DFT results

ordered Cd0.5Zn0.5Te (space group #115), Hg_Cd, 1-in-8 replacement by PBE -> a-axis lattice constant 4.507 Å, unit-cell edge length c 6.443 Å, mean distance between the dopant and its 4 nearest neighbours 2.860 Å, relative change in volume per atom 0.161 %
CaCu5-type Cu5La by PET-OMat-S (machine-learned potential) -> volume per atom 16 Å3/atom
(001)-oriented AgLiF4 surface (space group #14), slab thickness = 12.1 Å by rev-vdW-DF2 -> conduction band minimum below the vacuum level 8.4 eV
copper (Cu), (111)-oriented surface, slab thickness = 4.2 Å by PW91 -> WF 4.7 eV [measured: work function 4.94 eV (fcc, (111) face, photoemission spectral width with He I)]
In5GaAl4P10 (space group Pm) by MACE-MPA-0+D3(BJ) (machine-learned potential) -> formation energy from the elements -0.3 eV atom⁻¹
(100)-oriented VTiO4 surface (space group #31), slab thickness = 3.7 Å by PBE+U (remark: doubtful: it includes the strain energy of another functional's geometry) -> surface formation energy 0.5 J/m²
(10-10)-oriented hcp hafnium surface, slab thickness = 5.5 Å by r²SCAN -> N(E) within ~0.2 eV of EF 1.401 states/eV per atom
technetium dioxide (TcO2) (space group #14), (010)-oriented surface, slab thickness = 4.8 Å by PBEsol -> N(E) within ~0.2 eV of EF 0.479 states/eV per atom
Ru2HgSi (space group P4/mmm), (110) surface, 6.2 Å film by PBEsol -> nearest-neighbor distance averaged over all atoms 2.532 Å, vertical distance between the film's topmost and bottommost nuclei 4.617 Å, closest atom–atom distance 2.399 Å
(010)-oriented CSi4 surface (space group #12), slab thickness = 3.5 Å by PBE -> N(E) within ~0.2 eV of EF 0.220 states/eV per atom
(11-20)-oriented NaK2Cl3 surface (space group #164), slab thickness = 8.6 Å by HSE06@PBE -> theoretical minimum direct band gap 5.634 eV
WSiC2 (space group #160) by WC (remark: doubtful: it includes the strain energy of another functional's geometry) -> formation energy from the elements 0.3 eV atom⁻¹